Simulation summary

formula; symmetry; case; theory; volume [Å³ per atom]; experimental value
HfZrTi2Se8; P2/m; -; optB88-vdW; 24.3; -
fcc Ru; -; -; RPBE; 14.0; Ru (P63/mmc): volume = 13.57 Å³/atom (diffraction)
CrNiSe2; P-3m1; at 5 GPa; GGA-PBE; 15.7; -
ordered Zr0.5Ti0.5N; P4/mmm; (001) in-plane biaxial strain of -1.6%; GGA-PBE; 10.7; -
PtTe; P6_3/mmc; -; SevenNet-0 (machine-learned potential); 22.3; volume = 19.93 Å³/atom (diffraction)
wurtzite InAs; P6_3mc; pressure: 2 GPa; GGA-PBE; 28.5; InAs (F-43m) at ambient pressure: volume = 27.79 Å³/atom (diffraction)
ScInGeS; P3m1; -; vdW-DF-cx; 24.8; -
WSeTe; P-6m2; P-6m2 site ordering, fraction of unlike pairs = 0%; rev-vdW-DF2; 22.9; -
In5GaSbBi5; Pmm2; -; PBE+D3(BJ); 28.5; -
face-centered cubic Al; -; -; GGA-PBEsol; 16.2; volume = 16.41 Å³/atom (diffraction)
ordered HgS0.5Se0.5; P3m1; -; PET-OMAD-S (machine-learned potential); 27.0; -
PtNi3Pb2Si2; Pm; -; SevenNet-l3i5 (machine-learned potential); 16.6; -